HSE gives CsSnI3 (space group I4/mcm) a volume of 48 Å³/atom. As measured, CsSnI3 (Pnma) has a volume of 43.59 Å³/atom (300 K, diffraction).